Computed values

Formula; Space group; Case; Method; Remark; Result; observed
CuAlO2; P63/mmc, no. 194; fixed CuGaO2 cell; PBEsol; without LO-TO splitting; top zone-centre optical mode 756 cm^-1; unstrained CuAlO2 (delafossite 3R, R-3m): highest zone-centre phonon 773 cm⁻¹ (powder, 300 K, Raman spectroscopy)
zinc-blende HgSe; F-43m; +1.2% biaxial strain in the (001) plane; PET-OMat-S (machine-learned potential); -; "strain energy per atom 1.010 meV atom⁻¹; average in-plane stress (tensile positive) 0.430 GPa"; -
TiGeO4; Cmmm; -; LAK; -; atomic volume 10.1 A^3/atom; -
CdI2-type SiS2; P-3m1; -; PBE+D3(BJ); -; calculated minimum direct band gap 1.972 eV; -
hcp Ir; P63/mmc; -; LDA; -; atomic volume 13.9 A^3/atom; Ir (Fm-3m): volume 14.15 Å³/atom (diffraction)
AgAuCo2In8; P422, no. 89; -; PET-OMat-S (machine-learned potential); without LO-TO splitting; top zone-centre optical mode 178 cm^-1; -
GdRhIn5; P4/mmm, no. 123; -; PBEsol; -; atomic volume 22.4 A^3/atom; -
MgCu2-type ZrW2; -; -3.6% (001) biaxial strain, out-of-plane dimension fixed; PW91; -; lowest optical phonon frequency at Γ (imaginary shown as negative) 134.4 cm^-1; -
Ba2MgBr6; P-3m1; -; GLLB-SC; -; hole eff. mass (directional harmonic avg.) 3.684 m_e; -
ordered GeS0.125Se0.875; Cm, no. 8; -1.5% uniaxial deformation along [010]; LDA; -; effective mass of electrons 0.23 m_e; -
ErAgNi6O8; R-3, no. 148; -; PBE+U; -; "lattice parameter along the a axis 8.102 Å; c-axis length 9.667 Å"; -
B1 LiCl; -; +2% (110) biaxial strain, out-of-plane dimension fixed; LDA; -; lowest optical phonon frequency at Γ (imaginary shown as negative) 184.0 cm^-1; -
ordered Sn0.25Si0.75; P3m1, no. 156; fixed GeSi3 cell; PET-OMAD-S (machine-learned potential); without LO-TO splitting; top zone-centre optical mode 521 cm^-1; -
Mn3Ga; Pm-3n, no. 223; -0.5% uniaxial deformation along [111]; PET-OMat-S (machine-learned potential); -; atomic volume 11.6 A^3/atom; -
cubic Rb2KFeF6; -; -; PBEsol; doubtful; hole eff. mass (directional harmonic avg.) 3.192 m_e; -
ordered Hf0.25Ti0.75N; Pm-3m, no. 221; -; PBEsol; -; heat of formation -1.86 eV atom⁻¹; -
vacancy-ordered double perovskite Cs2GeCl6; -; -; SevenNet-l3i5 (machine-learned potential); -; atomic volume 32.9 A^3/atom; volume 29.56 Å³/atom (diffraction)
Ag2AsO3F; C2/c; -3% uniaxial strain along [100]; PBEsol; -; "maximum distance from Ag to its first-shell neighbors 2.772 Å; average strain perpendicular to the loading direction 1.750 %"; -
NaScTi2O6; P4/mmm, no. 123; -; SevenNet-l3i5 (machine-learned potential); -; heat of formation -2.77 eV atom⁻¹; -
ordered Ge0.125Si0.875; Amm2, no. 38; -0.5% (100) biaxial strain; optB86b-vdW; -; hole eff. mass (directional harmonic avg.) 0.213 m_e; -
Pt; Fm-3m, no. 225; -; WC; -; atomic volume 15.2 A^3/atom; volume 15.08 Å³/atom (diffraction)
BaZnF4; R-3m, no. 166; -; PBE; -; atomic volume 15.7 A^3/atom; BaZnF4 (Cmc21): volume 14.79 Å³/atom (50 K, diffraction)
ordered Sn0.5Si0.5Se2; P2, no. 3; -; TPSS; -; hole eff. mass (directional harmonic avg.) 1.051 m_e; -
BiSbTe3; -; 2D sheet, biaxial strain ε_∥ = -1.5%; PBEsol+D3; doubtful; ionization potential (IP) 4.94 eV; -